First-principles data

[DFT (PBEsol)] monoclinic MoRuNi(100) (C2/m), 9.3 Å thick film: theoretical E_gap = 0.00 eV
[r2SCAN meta-GGA] trigonal Ga2NAs(11-20) (P3m1), 7.3 Å thick film: theoretical E_gap = 0.76 eV
[r²SCAN+rVV10] B2 VFe (remark: doubtful): theoretical E_gap = 0.00 eV
[PBE0+D3(BJ)] monoclinic ordered Sc0.6In0.4N(110) (C2/m), 9.1 Å thick film: theoretical E_gap = 2.31 eV
[LAK] Pb4SO3, sheet: theoretical E_gap = 1.81 eV
[HSEsol] InGaP2 (Pmn21), (100) surface, 8.0 Å film: theoretical E_gap = 2.38 eV [experiment: bulk Ga0.5In0.5P (alloy, F-43m): band gap 1.98 eV]
[GLLB-SC] monoclinic MgPb3I8 (P2/m): theoretical E_gap = 3.91 eV
[GW (G0W0 from PBE)] zinc-blende Si0.5Ge0.5: theoretical E_gap = 1.00 eV [experiment: Si0.5Ge0.5 (alloy, amorphous): optical gap 1.43 eV (film, hydrogenated a-Si,Ge:H, about 50 at.% Ge, magnetron sputtered, Tauc plot)]
[HSE06@PBE] HfSiO4 (Pmma): theoretical E_gap = 5.91 eV [experiment: HfSiO4 (amorphous): band gap 6.0 eV]
[DFT-LDA] hcp Ir(11-20) (P63/mmc), 5.5 Å thick film: theoretical E_gap = 0.00 eV [experiment: bulk Ir (phase not stated): band gap 0 eV (metallic, no gap)]
[DFT (PBE)] rutile HfO2(001) (P42/mnm), 4.8 Å thick film: theoretical E_gap = 2.68 eV [experiment: bulk HfO2 (monoclinic, P21/c): band gap 5.31 eV (powder, 300 K, diffuse reflectance)]
[DFT (PBE)] YAuGe (P63mc), (11-20) surface, 6.7 Å film: theoretical E_gap = 0.00 eV [experiment: bulk YAuGe (P63mc): band gap 0 eV (a metal, no gap)]
[DFT (PBE)] In2BP2As (I-4m2), (100) surface, 7.6 Å film: theoretical E_gap = 0.00 eV
[HSE06 hybrid DFT] wurtzite InAs (P63mc), (10-10) surface, 15.1 Å film: theoretical E_gap = 0.92 eV [experiment: InAs (wurtzite, P63mc): band gap 0.44 eV (nanostructure, 300 K, polarized photocurrent spectroscopy)]
[r2SCAN meta-GGA] ZrTiNiSi3 (Amm2), (010) surface, 7.4 Å film: theoretical E_gap = 0.00 eV
[PW91] In2Al2P3As (Cm): theoretical E_gap = 0.66 eV